First-principles data

crystal; space group; case; expt.; functional; remark; volume per atom [Å^3/atom]
Zn3V2O8; R-3m; -; -; PBEsol; -; 11.0
SO2; P21; -; SO2 (Aea2): volume = 18.45 Å³/atom (143 K, diffraction); HSE06+D3; -; 19.6
N; P63/mmc; ε_biax = -2% in the (0001) plane; -; rev-vdW-DF2; doubtful: two programs disagree under rev-vdW-DF2; 21.3
delafossite AgInO2; R-3m; -2% biaxial strain in the (11-20) plane; unstrained AgInO2 (R-3m): volume = 14.63 Å³/atom (diffraction); PET-OMAD-S+D3(BJ) (machine-learned potential); -; 14.1
VSn2Pt2S10; P-3m1; -; -; MACE-MPA-0+D3(BJ) (machine-learned potential); -; 19.8
Te; R-3; at 0.5 GPa; Te (P3121) at ambient pressure: volume = 33.94 Å³/atom (diffraction); PET-OMAD-S (machine-learned potential); -; 32.0
chalcopyrite ZnSnP2; -; ε_biax = -1% in the (001) plane; -; PET-MAD-S 1.6 (machine-learned potential); -; 22.4
K4CdZnSn2; C2/m; ordered, space group C2/m, 100% unlike pairs; -; r²SCAN; -; 36.6
Ga3Al3N4P2; P3m1; -; -; PET-OMat-S (machine-learned potential); -; 13.8
Ti2TaCu6; P6/mmm; at p = 6 GPa; -; EAM (force field); -; 13.3
Zr2CoNi3Ge3; Amm2; ε_biax = +1% in the (001) plane; -; r2SCAN+SOC; -; 14.3
NbWRu2Ni4Si10; C2; -; -; r²SCAN; -; 14.3
UPd5Al2; I4/mmm; ε_biax = +0.75% in the (110) plane; -; MACE-MPA-0 (machine-learned potential); -; 16.2
WN2; R-3m; -; -; PET-OMat-S (machine-learned potential); -; 10.1
Cu2SnP2; I-42d; -; -; PET-OMAD-S (machine-learned potential); -; 17.9
In2AgAu3Sn3; P3m1; -; -; SevenNet-0 (machine-learned potential); -; 24.7